{"formula": "MgV2O6", "sg": "C2/m, #12", "xc": "PBEsol", "direction-averaged optical dielectric constant": 4.119, "static refractive index n(0) averaged over directions": 2.030}
{"formula": "Al2ScGaN4", "sg": "Cm, #8", "xc": "r2SCAN", "direction-averaged optical dielectric constant": 6.474, "static refractive index n(0) averaged over directions": 2.545}
{"formula": "AlGa2B3N6", "sg": "Cm, #8", "xc": "PBEsol", "direction-averaged optical dielectric constant": 5.261, "static refractive index n(0) averaged over directions": 2.294}
{"formula": "Na2LiAlF6", "sg": "Fm-3m, #225", "xc": "PBE+D2", "direction-averaged optical dielectric constant": 1.944, "static refractive index n(0) averaged over directions": 1.394, "birefringence Δn (n_e − n_o)": 0.000}
{"formula": "Cs2LiGaH6", "sg": "P-3m1", "xc": "PBEsol", "direction-averaged optical dielectric constant": 4.011, "static refractive index n(0) averaged over directions": 2.003}
{"formula": "InAl2P2As", "sg": "Imm2, #44", "xc": "r2SCAN", "direction-averaged optical dielectric constant": 8.411, "static refractive index n(0) averaged over directions": 2.900}
{"formula": "Sc3AlN4", "sg": "P-43m, #215", "xc": "PBEsol", "direction-averaged optical dielectric constant": 6.347}
{"formula": "Zn4TeS3", "sg": "P-43m, #215", "xc": "PBEsol", "remark": "doubtful", "direction-averaged optical dielectric constant": 6.962}
{"formula": "CdHgPI", "sg": "Pmm2, #25", "xc": "PBE+D3(BJ)", "remark": "doubtful", "direction-averaged optical dielectric constant": 8.357, "static refractive index n(0) averaged over directions": 2.891}
{"formula": "YGaO3", "sg": "R3c", "xc": "PBEsol", "direction-averaged optical dielectric constant": 4.521, "static refractive index n(0) averaged over directions": 2.126, "birefringence Δn (n_e − n_o)": -0.061}
{"formula": "rock-salt KCl", "sg": "Fm-3m", "xc": "PBE", "direction-averaged optical dielectric constant": 2.285, "static refractive index n(0) averaged over directions": 1.512, "birefringence Δn (n_e − n_o)": 0.000, "observed": "electronic permittivity 2.2, refractive index 1.4903 (cubic, at 589 nm, 293 K)"}
{"formula": "Sc2InAlN4", "sg": "Cm", "xc": "PBE", "direction-averaged optical dielectric constant": 8.765, "static refractive index n(0) averaged over directions": 2.961}